First-principles data

## GeSi3 (Pmm2, orthorhombic)
DFT (PBE) results
remark: doubtful
electron band mass: 0.33 mₑ

## Ti4C3N (R-3m, rhombohedral)
DFT (PBEsol) results
atomic volume: 9.8 Å^3/atom

## GeSSe, freestanding sheet
rev-vdW-DF2 results
mean 2D Young's modulus: 60.99 N/m

## β-silicon nitride (P63/m, hexagonal), [0001] axis strained uniaxially by +3%
DFT (PBE) results
theoretical Eg: 3.68 eV
experimental value: unstrained Si3N4 (amorphous): band gap 5.0 eV (approximate value)

## W (Im-3m), -0.5% biaxial strain in the (110) plane
SevenNet-l3i5 (machine-learned potential) results
atomic volume: 16.2 Å^3/atom
experimental value: unstrained W (Im-3m): volume 15.85 Å³/atom (diffraction)

## γ′-AlNi3 (Pm-3m, cubic)
DFT (PBE) results
electronic DOS in a window of about ±0.2 eV centered on the Fermi energy: 0.869 states/eV per atom
average Fermi velocity: 2.416 10⁵ m/s
spin polarization ratio near the Fermi energy: -38.71 %
max. atomic spin moment ms: 0.246 Bohr magnetons
experimental value: ordered moment 0.075 μB (cubic Cu3Au type (L1_2), for Ni, magnetisation)

## thallium(I) iodide (F-43m, cubic)
PET-MAD-S 1.6 (machine-learned potential) results
remark: doubtful: it includes the strain energy of another functional's geometry
relative energy E_rel vs. the CsCl-type polymorph: 143.2 meV/atom

## Bi2Sb2SeS3Te2, freestanding sheet
DFT (PBEsol) results
ionization potential: 5.87 eV

## AuCu3-type LaPd3
r2SCAN+rVV10 results
average Fermi velocity: 7.763 10⁵ m/s

## In2PSb (R3m, rhombohedral), (0001) biaxial strain, ε = -2%
DFT (PBE) results
a: 4.361 angstrom
lattice parameter c: 22.16 angstrom
theoretical density: 5.220 g/cm3
average nearest-neighbor distance ⟨dNN⟩: 2.640 angstrom
d_min(Sb–first shell): 2.772 angstrom
longest Sb bond length in the first coordination shell: 2.862 angstrom

## SiSn (C2/c, monoclinic), (001) plane strained biaxially by +1%, remaining dimensions unchanged
DFT (PBE) results
average nearest-neighbor distance ⟨dNN⟩: 2.522 angstrom
d_min(Si–first shell): 2.399 angstrom
longest Si bond length in the first coordination shell: 2.649 angstrom

## HfZrN2 (Pmma, orthorhombic)
DFT (PBEsol) results
electronic DOS in a window of about ±0.4 eV centered on the Fermi energy: 0.253 states/eV per atom
configurational energy (P-6m2 ordering taken as zero): 2.144 meV/atom

## Hf10FeSb5 (I422, tetragonal)
DFT (PBE) results
atomic volume: 21.0 Å^3/atom

## rutile-type chromium dioxide
DFT (PBEsol) results
atomic volume: 9.3 Å^3/atom
experimental value: volume 9.50 Å³/atom (diffraction)

## platinum diselenide, freestanding sheet, in-plane strain: +1.5%, biaxial
PET-OMat-S (machine-learned potential) results
remark: without LO-TO splitting
highest Γ-point phonon frequency: 220 cm-1

## rock salt barium sulfide (Fm-3m, cubic)
DFT (PBE) results
theoretical Eg: 2.16 eV
experimental value: band gap 4.0 eV

## GeZnO2 (P-4m2, tetragonal)
SevenNet-l3i5 (machine-learned potential) results
atomic volume: 15.0 Å^3/atom

## W3MoS8 (Imm2, orthorhombic), -4.5% [100] uniaxial strain, lateral dimensions fixed
GFN1-xTB (tight binding) results
theoretical Eg^dir: 1.685 eV
experimental value: Mo0.25W0.75S2 (alloy, P63/mmc): optical gap 1.9 eV (1 layer, reflectance contrast at room temperature)

## Zr2TiC3 (P-3m1, trigonal)
DFT (PBEsol) results
electronic DOS in a window of about ±0.2 eV centered on the Fermi energy: 0.155 states/eV per atom

## In2GaAs3 (Cc, monoclinic)
DFT (PBE) results
atomic volume: 27.5 Å^3/atom

## CdSnPAs (R3m), -2.4% uniaxial strain along [0001], other dimensions held
PET-OMat-S (machine-learned potential) results
total energy per atom referenced to zero strain: 3.808 meV/atom
stress along the uniaxial loading direction (positive for tension): -1.833 GPa

## Cs2TlAuBr6 (Fm-3m, cubic)
DFT (PBEsol) results
electronic DOS in a window of about ±0.2 eV centered on the Fermi energy: 0.337 states/eV per atom

## Ge4SSe3 (Pm, monoclinic), 3 GPa
hybrid DFT (HSE06) results
theoretical Eg^dir: 1.398 eV

## Ga4P2AsSb (P-42m)
SevenNet-0 (machine-learned potential) results
remark: without LO-TO splitting
highest Γ-point phonon frequency: 309 cm-1